Calculated properties

DFT (PBE) predicts that cubic perovskite SrHfO$_3$ has a volume of 14.4 Å³/atom.

SevenNet-l3i5 (machine-learned potential) gives Ba$_2$PCl [No. 166] (+3% biaxial strain in the (10-10) plane) a volume of 37.2 Å³/atom. Measurements on unstrained Ba2PCl (R-3m) find a volume of 35.15 Å³/atom (diffraction).

rev-vdW-DF2 predicts that HfSi$_2$C$_3$ [No. 156] has a volume of 11.7 Å³/atom.

DFT (PBEsol) predicts that Sn$_2$SiGeO$_8$ [No. 47] (-0.5% biaxial strain in the (001) plane) has a volume of 10.4 Å³/atom.

MACE-MPA-0 (machine-learned potential) predicts that RuCoCu$_4$Al$_6$ [No. 10] (at 4.5 GPa) has a volume of 13.4 Å³/atom.

SevenNet-l3i5 (machine-learned potential) gives Nb$_2$WVO$_8$ [No. 35] (-1.5% biaxial strain in the (001) plane) a volume of 12.0 Å³/atom.

DFT (r2SCAN) gives In$_2$AlAs$_2$Sb [No. 156] (at 1 GPa) a volume of 28.2 Å³/atom.

DFT (PBEsol) gives SnSi$_3$Ge$_4$ [No. 8] (-0.75% biaxial strain in the (100) plane) a volume of 22.6 Å³/atom.

PET-OMAD-S+D3(BJ) (machine-learned potential) predicts that Al$_2$PAs [No. 160] has a volume of 21.1 Å³/atom.

DFT (PBEsol) predicts that LuAl$_3$C$_3$ [No. 194] has a volume of 12.0 Å³/atom.

Buckingham (force field) predicts that anatase TiO$_2$ [No. 141] has a volume of 11.3 Å³/atom. Experimentally, TiO2 (I41/amd) has a volume of 12.01 Å³/atom (diffraction).

DFT (PBE) gives MgFe$_2$O$_4$ [No. 227] (remark: not the ground state) a volume of 11.1 Å³/atom. Experiment gives MgFe2O4 (Fd-3m) a volume of 10.43 Å³/atom (diffraction).

DFT (r2SCAN) predicts that AlPO$_4$ [No. 82] has a volume of 15.4 Å³/atom. As measured, AlPO4 (I-4) has a volume of 12.94 Å³/atom (diffraction).

DFT-LDA predicts that CdZnSe$_2$ [No. 156] has a volume of 24.8 Å³/atom.

DFT (r2SCAN) gives MgGeO$_3$ ilmenite a volume of 9.7 Å³/atom. As measured, it has a volume of 9.67 Å³/atom (diffraction).

DFT (PBEsol) predicts that BaSrTi$_2$O$_6$ [No. 25] (at 3 GPa) has a volume of 12.0 Å³/atom.

PET-MAD-S 1.6 (machine-learned potential) gives Ti$_4$MoC$_2$N$_3$ [No. 160] a volume of 9.9 Å³/atom.

DFT (PBE) gives La2YAl3O9 [Cmmm] (+3.6% biaxial strain in the (001) plane) a volume of 11.3 Å³/atom.

PBE+D3(BJ) predicts that AlB$_7$N$_6$P$_2$ [No. 6] (at 0.5 GPa) has a volume of 11.5 Å³/atom.

SevenNet-l3i5 (machine-learned potential) predicts that SnPbZrNbO$_6$ [No. 44] (+1.5% uniaxial strain along [100]) has a volume of 14.7 Å³/atom.

DFT (PBEsol) gives wurtzite ZnSe [P63mc] a volume of 22.3 Å³/atom. In experiments on it, the volume is 22.39 Å³/atom (diffraction).

DFT (PBEsol) predicts that PdNiSi$_2$ [No. 31] (-3.6% biaxial strain in the (010) plane) has a volume of 12.9 Å³/atom.

SevenNet-l3i5 (machine-learned potential) predicts that alpha-quartz GeO$_2$ [No. 152] has a volume of 14.4 Å³/atom. Experiment gives it a volume of 13.54 Å³/atom (298 K, diffraction).

DFT (PBE) predicts that hexagonal BaZrSe3 [P63/mmc] (at 3 GPa) has a volume of 27.1 Å³/atom.

DFT-LDA predicts that HfMn$_2$ [No. 194] has a volume of 13.1 Å³/atom. As measured, HfMn2 (P63/mmc) has a volume of 14.79 Å³/atom (diffraction).

DFT (PBE) predicts that ZrTiO$_4$ [No. 115] (at 6 GPa) has a volume of 10.5 Å³/atom.

DFT (PBE) predicts that CoNi$_7$Al$_8$ [No. 47] (+1% biaxial strain in the (001) plane) has a volume of 12.1 Å³/atom.

DFT (PBEsol) predicts that Nb$_3$Al$_3$C$_5$ [No. 194] (at 5 GPa) has a volume of 10.8 Å³/atom.

DFT (PBE) gives TiVO$_4$ [No. 65] (-1% uniaxial strain along [001]) a volume of 10.3 Å³/atom.

DFT (PBE) gives NbLi [No. 221] a volume of 15.4 Å³/atom.

PET-OMAD-S+D3(BJ) (machine-learned potential) gives YScGa2N4 [R-3m] a volume of 10.8 Å³/atom.

MACE-MPA-0 (machine-learned potential) gives Ge$_{13}$Si$_3$ [No. 8] a volume of 22.9 Å³/atom.